Ru2AlSi (space group Fm-3m) | PET-OMat-S (machine-learned potential) | mean atomic volume 13 Å³/atom
In2GaAlN4 (space group P-42m), -3% biaxial strain in the (001) plane | GGA-PBEsol | mean atomic volume 13 Å³/atom
orthorhombic Ba₂WO₅ (space group #62) | r2SCAN+D3(BJ)-ATM+SOC | mean atomic volume 15 Å³/atom
stannite AZTS | r2SCAN+D3(BJ)-ATM | mean atomic volume 23 Å³/atom
monoclinic Mn₂FeCoHfZrSi₄ (space group #3) | r²SCAN | mean atomic volume 14 Å³/atom
HfMnCuRh (space group F-43m) | GGA-PBEsol | mean atomic volume 15 Å³/atom
rhombohedral ordered MgS₀.₈Se₀.₂ (space group #160) | SevenNet-l3i5 (machine-learned potential) | mean atomic volume 24 Å³/atom
tetragonal NiCu₂Sn (space group #123) | vdW-DF-C09 | mean atomic volume 13 Å³/atom [experiment: NiCu2Sn (Fm-3m): volume = 13.26 Å³/atom (diffraction)]
BaSrCa2O4 (space group P4/mmm) | r²SCAN | mean atomic volume 17 Å³/atom
monoclinic InAlO₃ (space group #11) | optB88-vdW | mean atomic volume 13 Å³/atom
Ta2CSi (space group Pmn21) | MACE-MPA-0 (machine-learned potential) | mean atomic volume 14 Å³/atom
RbAg3Te2 (space group P-3m1) | optPBE-vdW (remark: doubtful: it relaxed to a cell whose proportions differ from the given one's by over 8%) | mean atomic volume 37 Å³/atom [experiment: RbAg3Te2 (C2/m): volume = 28.47 Å³/atom (diffraction)]
orthorhombic gallium monoarsenide (space group #36) | GGA-PBEsol | mean atomic volume 23 Å³/atom [experiment: GaAs (F-43m): volume = 22.59 Å³/atom (diffraction)]
orthorhombic lithium metatitanate (space group #65) | TPSS | mean atomic volume 9 Å³/atom [experiment: Li2TiO3 (C2/c): volume = 8.86 Å³/atom (diffraction)]
L12 Pt₃In (space group #221) | PET-OMat-S (machine-learned potential) | mean atomic volume 17 Å³/atom [experiment: volume = 15.86 Å³/atom (diffraction)]
orthorhombic Si₆C₃Sn₂Ge (space group #42) | GGA-PBEsol | mean atomic volume 18 Å³/atom